We ran GGA-PBEsol on MgZn4SeTe4 in Imm2 (+2.4% uniaxial strain along [001]) and found that its energy relative to the unstrained structure is 1.973 meV/atom and its stress along the uniaxial loading direction (positive for tension) is 0.978 GPa.
When I8BrCl3 in P1 is calculated with HSE06+D3(BJ), the computed energy gap is 2.4 eV.
We ran MACE-MPA-0 (machine-learned potential) on the barium calcium sulfide Ba2CaS3 in #71 and found that its frequency of the lowest Γ-point optical mode (negative values denote imaginary frequencies) is 53.09 1/cm.
When B7NP6 in #119 (ε_[001] = -3.6%, uniaxial) is calculated with GGA-PBEsol, the mean atomic volume is 10 A^3/atom.
When MoSi2 in P4/mmm is calculated with r²SCAN (remark: doubtful), the average electron speed at the Fermi level is 6.588 10⁵ m/s.
We ran SCAN+rVV10 on Li2ZnGeTe4 in #82 and found that its mean atomic volume is 29 A^3/atom.
We ran GFN1-xTB (tight binding) on wurtzite InN in P63mc (-0.8% uniaxial strain along [11-20]) and found that its mean atomic volume is 17 A^3/atom. Measurements on unstrained InN (P63mc) find a volume of 15.39 Å³/atom (diffraction).
When the molybdenum tungsten nitride Mo3WN8 in #187 is calculated with GGA-PBEsol, the transverse sound velocity vt of the polycrystalline aggregate is 5.103 km/s and the elastic-constant Debye temperature TD is 800.2 K.
We ran SevenNet-l3i5 (machine-learned potential) on ZrSiO4 in #119 and found that its mean atomic volume is 24 A^3/atom. As measured, ZrSiO4 (I41/amd) has a volume of 10.88 Å³/atom (diffraction).
We ran GW (G0W0 from PBEsol) on tetragonal SrZrO3 and found that its computed energy gap is 5.4 eV.
When Cs2Mg2PSb in #99 is calculated with GGA-PBEsol, the elastic constant C13 is 11.81 GPa, the elastic constant C33 is 25.48 GPa, the elastic constant C44 is 11.47 GPa, the Voigt-Reuss-Hill Poisson ratio ν_VRH is 0.201, the polycrystalline P-wave velocity is 3.183 km/s and the transverse sound velocity vt of the polycrystalline aggregate is 1.947 km/s.
When the Mo-Ir-Zn compound Mo2IrZn in #123 (in the unit cell of Fe2IrZn) is calculated with GGA-PBEsol (remark: without LO-TO splitting), the highest-frequency Γ mode without LO–TO splitting is 320 1/cm.
When SbBr3 in #2 (at a pressure of 4 GPa) is calculated with rVV10, the maximum first-shell Br–neighbour separation r_max is 2.825 angstrom and the volume change is -14.60 %.
We ran r²SCAN50 on SbCrF6 in #148 and found that its mean atomic volume is 15 A^3/atom.
We ran r²SCAN on NaCaCoH6 in F-43m and found that its E_form is -0.5 eV per atom.
We ran WC on NbVRh4Sn2 in Cmmm (remark: not the ground state; doubtful: it includes the strain energy of another functional's geometry) and found that its mixing energy relative to VRh2Sn and NbRh2Sn in the I4/mmm structure is 1.652 meV/atom.
We ran r²SCAN on Na2CaSnSTe3 in #8 ((100) in-plane biaxial strain of +1%) and found that its frequency of the lowest Γ-point optical mode (negative values denote imaginary frequencies) is 32.48 1/cm, its mean high-frequency relative permittivity is 4.510 and its zero-frequency electronic refractive index (directional average) is 2.124.
When the titanium iron cobalt silicide TiFeCoSi in #216 is calculated with r²SCAN+SOC, the computed energy gap is 0.0 eV.
When Ti2CN in #51 is calculated with rMS-RPBEl (remark: doubtful: it includes the strain energy of another functional's geometry), the E_form is -1.1 eV per atom.
When the zirconium vanadium niobium nitride ZrVNb2N4 in #156 is calculated with r²SCAN, the DOS near EF (about ±0.2 eV) is 0.261 states/eV per atom.
We ran HSEsol+SOC on RbCd4P2As in #166 and found that its computed Eg (direct) is 0.348 eV.
When Cd3Zn2Se2Te3 in R3m (+1.5% biaxial strain in the (0001) plane) is calculated with HSE, the computed energy gap is 1.2 eV.
We ran HSE on GeTe2 in #92 and found that its computed energy gap is 1.0 eV. As measured, GeTe2 (cubic) has an optical gap of 0.7 eV (film, annealed at 200 °C, crystallised, some Te-Te bonds, Tauc plot).
We ran SevenNet-0 (machine-learned potential) on Sc4PAsBi2 in #10 and found that its mean atomic volume is 23 A^3/atom.
We ran BLYP on NbMoN in P4/nmm (+2% biaxial strain in the (001) plane) and found that its DOS near EF (about ±0.2 eV) is 0.390 states/eV per atom, its energy relative to the unstrained structure is 17.41 meV/atom and its mean in-plane stress σ∥ (positive = tensile) is 9.774 GPa.
We ran r²SCAN on GaB2NP2 in #156 and found that its frequency of the lowest Γ-point optical mode (negative values denote imaginary frequencies) is 147.2 1/cm and its κL perpendicular to c at 300 K is 152.2 W/(m K).
We ran GGA-PBEsol on MgZnSSe in #115 ((001) in-plane biaxial strain of +1%) and found that its εs is 8.
We ran optB88-vdW on the magnesium scandium aluminum oxide MgScAlO4 in #74 (remark: doubtful: it includes the strain energy of another functional's geometry) and found that its E_form is -3.4 eV per atom.
We ran r²SCAN on the titanium carbide Ti2C in #136 and found that its mean atomic volume is 13 A^3/atom.
We ran GW (G0W0 from r²SCAN) on the indium gallium phosphide In2GaP3 in #119 (at a pressure of 4 GPa) and found that its computed energy gap is 2.0 eV.
When the palladium thallium fluoride PdTl2F6 in #225 (ε_[110] = -2.25%, uniaxial) is calculated with GGA-PBEsol, the mean atomic volume is 17 A^3/atom.
We ran GGA-PBEsol on the strontium copper fluoride SrCuF4 in #140 and found that its frequency of the lowest Γ-point optical mode (negative values denote imaginary frequencies) is 79.05 1/cm.